| Crystal | Space group | Case | Functional | Remark | Result | measured |
|---|---|---|---|---|---|---|
| Ga4PAs2Sb | R3m, rhombohedral | under biaxial strain of +1% in the (0001) plane | PBEsol | - | strain normal to the (0001) plane -0.486 % | - |
| Ag3Li | P63/mmc, hexagonal | under biaxial strain of +3% in the (0001) plane | PBEsol | - | lattice constant a 5.802 Å; lattice constant c 4.543 Å; density 8.289 g/cm³; mean distance to the nearest neighbour 2.811 Å; shortest distance from Li to its first shell of neighbours 2.811 Å; longest distance from Li to its first shell of neighbours 2.901 Å | - |
| Al2NaKTe4 | I422, tetragonal | under uniaxial strain of +3% in the [001] direction | r2SCAN | - | computed smallest direct gap 1.961 eV | - |
| YLaZnO4 | I4mm, tetragonal | - | PBE | - | volume 13.4 Å³/atom | - |
| Fe4HfY | F-43m, cubic | - | PET-OMat-S (machine-learned potential) | - | bulk modulus 90 GPa | - |
| ordered In0.375Al0.625N | P3m1, trigonal | uniaxially strained by +4.5% along [0001], zero transverse strain | PBE0@PBE | - | computed band gap 1.80 eV | - |
| BAl3As4 | P-43m, cubic | - | PBEsol | - | computed band gap 0.53 eV | - |
| MoTiWS6 | - | sheet, +0.5% in-plane uniaxial strain perpendicular to the shortest lattice vector | PBE | - | ionization energy 6.11 eV | - |
| NiMo2 | Fm-3m, cubic | - | LDA | - | density of states within about 0.2 eV of the Fermi level 1.243 states/eV per atom | - |
| MgCd3Zn4O8 | P3m1 | - | revPBE+D3(BJ) | - | hole mass (harmonic mean over directions) 0.433 m_e | - |
| CdCl2-type NiCl2 | - | under biaxial strain of -3% in the (0001) plane | vdW-DF-C09 | - | volume 18.0 Å³/atom | unstrained NiCl2 (R-3m): volume 20.31 Å³/atom (diffraction) |
| Sc3YO6 | R3, rhombohedral | - | PBE | - | lattice constant a 5.468 Å; lattice constant c 14.46 Å; density 4.255 g/cm³; mean distance to the nearest neighbour 2.089 Å | - |
| TaWCo6 | P4/mmm | - | PBE | doubtful: it includes the strain energy of another functional's geometry | energy of formation -0.12 eV/atom | - |
| Fe4O5 | Cmcm | - | r2SCAN | - | density of states within about 0.4 eV of the Fermi level 0.339 states/eV per atom; spin polarisation near the Fermi level -99.49 %; largest spin moment on one atom 3.787 μB | - |
| CrYKO3 | Imm2, orthorhombic | - | BLYP | not the ground state | density of states within about 0.2 eV of the Fermi level 0.407 states/eV per atom; spin polarisation near the Fermi level 74.05 %; largest spin moment on one atom 2.751 μB | - |
| SiP2O7 | P63/m, hexagonal | - | r2SCAN | - | energy of formation -2.56 eV/atom | - |
| NbTa2N3 | Imm2, orthorhombic | under biaxial strain of +2.4% in the (001) plane, other dimensions fixed | PBEsol | - | density of states within about 0.4 eV of the Fermi level 0.134 states/eV per atom; energy relative to the unstrained cell 29.01 meV/atom; mean in-plane stress, positive in tension 16.54 GPa | - |
| PtSn3S7Se | R3m, rhombohedral | uniaxially strained by +1% along [0001], zero transverse strain | PW91 | - | hole mass (harmonic mean over directions) 0.965 m_e | - |
| Na3OCl | Pm-3m, cubic | - | r2SCAN | - | computed band gap 2.55 eV | - |
| Ga2InYO6 | P-3m1, trigonal | under biaxial strain of -3% in the (0001) plane | PBEsol | - | strain normal to the (0001) plane 3.251 % | - |
| Gd2O2Se | P-3m1, trigonal | uniaxially strained by +1.5% along [0001], zero transverse strain | PBE+U | - | largest spin moment on one atom 6.843 μB | - |
| Cs3BrI2 | I4/mmm, tetragonal | under biaxial strain of -2.25% in the (001) plane | r2SCAN | - | computed band gap 4.48 eV | - |
| CoSb2Se4 | - | sheet | PBEsol | - | work function 4.45 eV | - |
| Al2YN3 | P-3m1, trigonal | - | PET-MAD-S 1.6 (machine-learned potential) | - | volume 10.3 Å³/atom | - |